Computed values

We ran GGA-PBEsol on La2Ag3Cu in Pmm2 and found that its mean atomic volume is 22.7 Å3/atom.
When Co8Ni3 in C2/m is calculated with r2SCAN meta-GGA, the mean atomic volume is 10.7 Å3/atom.
We ran GGA-PBEsol on BaLa4 in I4/mmm and found that its mean atomic volume is 36.8 Å3/atom.
We ran GGA-PBEsol on Ba2CoCu2O2S2 in I4/mmm and found that its mean atomic volume is 16.3 Å3/atom.
We ran r2SCAN meta-GGA on Au2CuGa2 in Fmm2 and found that its mean atomic volume is 16.0 Å3/atom.
When Br3CsPd in C2/m is calculated with PET-OMat-S (machine-learned potential), the mean atomic volume is 40.7 Å3/atom.
We ran BEEF-vdW on AlSiP in Cm and found that its mean atomic volume is 20.8 Å3/atom.
We ran GGA-PBEsol on LuCoO3 perovskite in Pnma and found that its mean atomic volume is 9.8 Å3/atom. Experimentally, LuCoO3 (Pnma) has a volume of 10.01 Å³/atom (diffraction).
We ran HSE06 hybrid DFT on CaN2Ti in Pmmn and found that its mean atomic volume is 13.3 Å3/atom. Measurements on CaN2Ti (Pmmn) find a volume of 13.41 Å³/atom (293 K, diffraction).
When TaW6 in R-3 is calculated with GGA-PBEsol, the mean atomic volume is 15.9 Å3/atom.
We ran HSE06 hybrid DFT on calcium tungstate in I41/a and found that its mean atomic volume is 13.2 Å3/atom. In experiments on it, the volume is 13.02 Å³/atom (298 K, diffraction).
We ran PET-OMat-S (machine-learned potential) on AuZn5 in P-62m and found that its mean atomic volume is 15.3 Å3/atom.
When Pt7Si2Zr in I4/mmm is calculated with r2SCAN meta-GGA, the mean atomic volume is 15.8 Å3/atom.
We ran SevenNet-0 (machine-learned potential) on Co6FeNi6Ru in Amm2 and found that its mean atomic volume is 11.1 Å3/atom.
When NbTaW6 in Pmmm is calculated with PET-OMat-S (machine-learned potential), the mean atomic volume is 16.6 Å3/atom.
We ran PET-OMat-S (machine-learned potential) on GeTe2Y3 in Immm and found that its mean atomic volume is 28.3 Å3/atom.